Computed values

Compound	Space group	Method	Volume [Å³/atom]	experiment
cubic CsNpSe3	Pm-3m	r2SCAN+rVV10	32.9	-
orthorhombic TlAtCl4	Fddd	r2SCAN+rVV10	32.6	-
orthorhombic Cu3Ag	Cmmm	DFT (r2SCAN)	12.9	-
orthorhombic RbLaZnSe3	Cmcm	r2SCAN+rVV10	30.4	-
KCe(NH2)4	C2/c	DFT (r2SCAN)	11.9	-
monoclinic Sr5Ti2N6	C2/c	DFT (r2SCAN)	18.5	-
triclinic C10H8N4O2	P-1	r2SCAN+rVV10	9.8	volume = 10.26 Å³/atom (293 K, diffraction)
tetragonal K2AgAlH6	I4/mmm	DFT (r2SCAN)	12.6	-
tetragonal RbCuPS4	I4/mcm	r2SCAN+rVV10	28.2	-
trigonal Cr2Zn9Ga3	P-3m1	DFT (r2SCAN)	15.4	-
trigonal LiNiAmF6	P-31c	r2SCAN+U	12.9	-
monoclinic Fr2TlBiCl6	P2_1/c	r2SCAN+rVV10	36.1	-
monoclinic Y5SeS4	C2/m	DFT (r2SCAN)	21.6	-
YAgAl	P-62m	DFT (r2SCAN)	21.3	-
rhombohedral CsMg2In2Cl7	R32	r2SCAN+rVV10	35.7	-
tetragonal BiPt2O4	I4_1/a	DFT (r2SCAN)	12.7	-
trigonal Li3TmAs2	P-3m1	DFT (r2SCAN)	17.0	-
tetragonal Rb3Li2F5	I4/mmm	DFT (r2SCAN)	16.1	-
cubic Laves phase TmAl2	-	DFT (r2SCAN)	19.4	-
tetragonal PdAu5Bi4	I4	DFT (r2SCAN)	22.9	-
orthorhombic RbCdGaF6	Imma	DFT (r2SCAN)	15.5	-
triclinic CaAgCuF6	P-1	r2SCAN+U	13.8	-
monoclinic Rh2PtGe4	C2/m	DFT (r2SCAN)	16.4	-
triclinic AlB12H12	P-1	r2SCAN+rVV10	9.0	-